Calculated properties

intermetallic Hf₄V₃MoGa₄ in I4̄2m
functional: r2SCAN
mass density: 10.20 g/cm^3
average distance from each atom to its closest neighbor: 2.652 Å
lattice constant a: 5.251 Å
cell parameter along the c axis: 14.66 Å
average distance from V to its 8 nearest neighbors: 2.625 Å
average distance from Mo to its 8 nearest neighbors: 2.642 Å

TiNI in P4/nmm
functional: rVV10
remark: without LO-TO splitting
top zone-centre optical mode: 629 cm^-1

intermetallic TiNbCoAl₅ in P4/mmm
functional: r2SCAN+rVV10
DOS within ~0.2 eV of EF: 0.525 states/eV per atom

intermetallic LuMo₅ in P4/mmm, +1% uniaxial strain along [100]
functional: HSE12+SOC
DOS within ~0.2 eV of EF: 0.573 states/eV per atom
strain-induced change in total energy: 1.614 meV per atom
stress along the uniaxial loading direction (positive for tension): 3.100 GPa

ordered Mg₀.₂Zn₀.₈S₀.₄Se₀.₆ in R3m
functional: r2SCAN
total (electronic + ionic) dielectric constant: 8.6

LiInSi2O6 in C222
functional: sX-LDA
theoretical direct band gap: 5.268 eV

barium magnesium silicide BaMgSi in Pnma
functional: PET-OMAD-S (machine-learned potential)
incompressibility: 36 GPa

intermetallic Fe₂Ga₃ in P3̄m1
functional: HSE06
remark: without LO-TO splitting
top zone-centre optical mode: 272 cm^-1

nickel cobalt silicide NiCoSi₂ in P2₁, on the lattice of IrCoSi2
functional: mBEEF
DOS within ~0.2 eV of EF: 0.443 states/eV per atom

intermetallic Ta₂MoGa in P4/mmm
functional: SG4
DOS within ~0.2 eV of EF: 0.604 states/eV per atom

intermetallic NbW₂Mo₃ in Amm2
functional: BEEF-vdW
mean atomic volume: 16.3 A^3/atom

ordered Hf₀.₅Ti₀.₅Ru in Fm3̄m, +2.4% biaxial strain in the (001) plane, other dimensions held
functional: rSCAN
remark: doubtful
⟨vF⟩: 4.612 10⁵ m/s

Hf₃MoCN₃ in Amm2
functional: r2SCAN+D3(BJ)-ATM
mean atomic volume: 11.4 A^3/atom

intermetallic MnZnGa in P4/nmm
functional: HSE06
remark: doubtful
lowest optical-branch frequency at the BZ center (negative for an imaginary mode): 64.31 cm^-1

Na2Te5 in C2/m
functional: PET-OMAD-S (machine-learned potential)
remark: doubtful: it relaxed to a cell whose proportions differ from the given one's by over 8%
isotropic shear modulus μ (Hill approximation): 6.51 GPa
isotropic Young's modulus in the Voigt–Reuss–Hill (VRH) scheme: 17.79 GPa
ν (Hill average): 0.366
longitudinal acoustic velocity (polycrystalline average): 2.476 km/s
transverse wave speed cT in a polycrystalline solid: 1.138 km/s
elastic-constant Debye temperature TD: 119.9 K

intermetallic La₂CuAl₃ in Cm
functional: vdW-DF3-opt2
formation energy from the elements: -0.44 eV/atom

GaAl₂P₂N in Imm2
functional: HSE06
theoretical direct band gap: 1.635 eV

intermetallic Cu₂AuIn in P4/mmm
functional: PBEsol
remark: without LO-TO splitting
top zone-centre optical mode: 192 cm^-1

monoclinic barium carbonate in P2₁/m
functional: r2SCAN
elastic-constant Debye temperature TD: 300.2 K

Ruddlesden–Popper Sr₃Ti₂O₇ in I4/mmm
functional: r2SCAN
remark: doubtful: two programs disagree under PBEsol
total (electronic + ionic) dielectric constant: 129.3
measured: static permittivity = 57.9 (Ruddlesden-Popper n=2, ceramic, 300 K, dielectric measurement)

intermetallic Ta₄Pt in Fmmm
functional: MS1
theoretical energy band gap: 0.00 eV

AgGaTe2 in I-42d, -3% biaxial strain in the (110) plane
functional: PBEsol
remark: without LO-TO splitting
top zone-centre optical mode: 212 cm^-1

Ni4Au in C2/m
functional: HSE06
DOS within ~0.2 eV of EF: 0.316 states/eV per atom
spin polarization near the Fermi level: -29.03 %
highest spin magnetic moment among all atomic sites: 1.145 μ_B

yttrium indium nitride Y₂InN in R3̄m
functional: SevenNet-l3i5 (machine-learned potential)
remark: without LO-TO splitting
top zone-centre optical mode: 292 cm^-1

sodium lanthanum tantalum oxide NaLa₂TaO₆ in P2₁/c, -2.4% biaxial strain in the (010) plane
functional: HSE06
mean atomic volume: 13.5 A^3/atom

ordered LiZnAs₀.₅P₀.₅ in Cm
functional: vdW-DF2
theoretical energy band gap: 0.23 eV

intermetallic HfNbCr₄ in F4̄3m, +1.5% biaxial strain in the (110) plane
functional: PBEsol
lowest optical-branch frequency at the BZ center (negative for an imaginary mode): 167.3 cm^-1

potassium calcium bismuth arsenide K₂Ca₂BiAs in P4mm, -0.75% biaxial strain in the (001) plane
functional: PBEsol
lowest optical-branch frequency at the BZ center (negative for an imaginary mode): 45.82 cm^-1

sodium manganese tin chloride Na₂MnSnCl₆ in R3
functional: HISS
lowest optical-branch frequency at the BZ center (negative for an imaginary mode): 74.38 cm^-1

scheelite strontium tungsten oxide, -0.8% uniaxial strain along [110]
functional: PET-MAD-S 1.6 (machine-learned potential)
strain-induced change in total energy: 0.306 meV per atom
stress along the uniaxial loading direction (positive for tension): -0.833 GPa

ZrHf₂S₂Se₄ in P3̄m1
functional: r2SCAN
hole effective mass mh* harmonically averaged over directions: 0.287 m₀

ordered Rb₀.₅K₀.₅TlS in Pm
functional: PBEsol
mean atomic volume: 32.1 A^3/atom